compound	symmetry	system	lab value	method	remark	result
(100) NiAgIn4 surface	I422, No. 97	thickness t = 6.8 Å	-	GGA-PBE	-	mean distance to the nearest neighbour 2.665 Å; distance between the film's outermost nuclei 5.795 Å; shortest distance between two atoms 2.622 Å
nickel (Ni)	-	(110)-oriented slab, approx. thickness 9 Å, Co instead of the outermost Ni	-	GGA-PBE	-	net moment 1.00 μB/atom
ordered Zr0.75Ti0.25Ga0.25Al0.75	Pm, No. 6	-	-	MACE-MPA-0 (machine-learned potential)	-	energy of formation -0.43 eV/atom
CuSnO2	P4mm, No. 99	2D slab, 3L	-	PBE+D3(BJ)	-	cleavage energy 0.39 J/m2
Au2AgSn	P-6m2	(11-20) surface, 4.2 Å film	-	optB88-vdW	-	work function 4.52 eV
rosiaite (lead metaantimonate)	-	(11-20) face, thickness t = 5.4 Å	-	SevenNet-l3i5 (machine-learned potential)	-	surface energy 0.78 J/m2
(100) β-GaAlO3 surface	C2/m, No. 12	thickness t = 17.7 Å	GaAlO3 (alloy, R-3c): band gap 6.45 eV (film, XPS energy-loss onset)	WC	-	calculated band gap 2.86 eV
zinc blende mercuric telluride	-	Bi_Te, Bi doping level: 12.5%	-	GGA-PBE	doubtful	net spin moment of the cell 0.328 μB; largest spin moment on one atom 0.060 μB